First-principles data

When Cd2HgSe5Zn2 in R3m is calculated with r2SCAN meta-GGA, the cell volume per atom is 26 Å³ per atom. When Al5As6GaIn2Sb2 in Fmm2 is calculated with HSE06 hybrid DFT, the cell volume per atom is 26 Å³ per atom. When PdPtS6Si2 in Cm is calculated with r2SCAN+rVV10, the cell volume per atom is 21 Å³ per atom. We ran r2SCAN-L on FHMgO in Pmn2_1 and found that its cell volume per atom is 9 Å³ per atom. Experimentally, FHMgO (Pnma) has a volume of 9.10 Å³/atom (diffraction). We ran DFT (PBEsol) on GaP in P4_2/mnm and found that its cell volume per atom is 21 Å³ per atom. Measurements on GaP (F-43m) find a volume of 20.24 Å³/atom (diffraction). When AlNi3Pd3Ta in Fmm2 is calculated with EAM (force field), the cell volume per atom is 14 Å³ per atom. When As2In3P in P-3m1 is calculated with DFT (PBEsol), the cell volume per atom is 22 Å³ per atom. When As5Bi3Se12 in Pm is calculated with PET-OMAD-S (machine-learned potential), the cell volume per atom is 26 Å³ per atom. We ran HSE06 hybrid DFT on Bi3Sb2Se in C2/m and found that its cell volume per atom is 30 Å³ per atom. We ran DFT (PBEsol) on Co3Ir3TaW in Amm2 and found that its cell volume per atom is 13 Å³ per atom. We ran EAM (force field) on Mo5W2 in I4/mmm and found that its cell volume per atom is 16 Å³ per atom. We ran DFT (PBEsol) on Nb2W2Mo in Fmm2 and found that its cell volume per atom is 16 Å³ per atom. We ran SevenNet-l3i5 (machine-learned potential) on AuNaPbSe2 in P2/c and found that its cell volume per atom is 29 Å³ per atom. When MoCuAl4 in P4/mmm is calculated with DFT (PBEsol), the cell volume per atom is 17 Å³ per atom. When Sr3CoC3PN2 in Pm is calculated with DFT (PBEsol), the cell volume per atom is 19 Å³ per atom. We ran PET-MAD-S 1.6 (machine-learned potential) on RbKMgH4 in I4mm and found that its cell volume per atom is 16 Å³ per atom. When Al4Au8Ba3Sn4Sr in I4mm is calculated with r2SCAN meta-GGA, the cell volume per atom is 24 Å³ per atom. We ran r2SCAN meta-GGA on Ag4AuIn in Cmmm and found that its cell volume per atom is 18 Å³ per atom. We ran SevenNet-0 (machine-learned potential) on Ca5RhPd4 in P4/mmm and found that its cell volume per atom is 22 Å³ per atom. We ran DFT (PBEsol) on NiPd5Si3 in Amm2 and found that its cell volume per atom is 13 Å³ per atom. When MgNi2Sc3 in P4/mmm is calculated with r2SCAN+rVV10, the cell volume per atom is 18 Å³ per atom. When Al4AsSb3 in I-42m is calculated with DFT (PBEsol), the cell volume per atom is 28 Å³ per atom. When Cu4FeSSe3 in Cm is calculated with r2SCAN meta-GGA, the cell volume per atom is 19 Å³ per atom. When AgHS in Aem2 is calculated with HSE06+D3, the cell volume per atom is 19 Å³ per atom. We ran PET-OMAD-S+D3(BJ) (machine-learned potential) on hexagonal In2S4Zn in P6_3mc and found that its cell volume per atom is 22 Å³ per atom. As measured, In2S4Zn (P63mc) has a volume of 22.63 Å³/atom (diffraction). When Be2MgSe3 in Cc is calculated with PET-MAD-S 1.6 (machine-learned potential), the cell volume per atom is 20 Å³ per atom. When Bi2O6Se in Ccce is calculated with HSE06 hybrid DFT, the cell volume per atom is 14 Å³ per atom. When AuCa2Pd in Cmmm is calculated with DFT-LDA, the cell volume per atom is 21 Å³ per atom. When MoW3Au8 in Imm2 is calculated with DFT (PBEsol), the cell volume per atom is 16 Å³ per atom. We ran r2SCAN meta-GGA on GeO4Pb in Pnc2 and found that its cell volume per atom is 11 Å³ per atom. We ran DFT (PBEsol) on BeHg3S4 in Amm2 and found that its cell volume per atom is 22 Å³ per atom. We ran r2SCAN meta-GGA on IrCu6 in P-1 and found that its cell volume per atom is 12 Å³ per atom.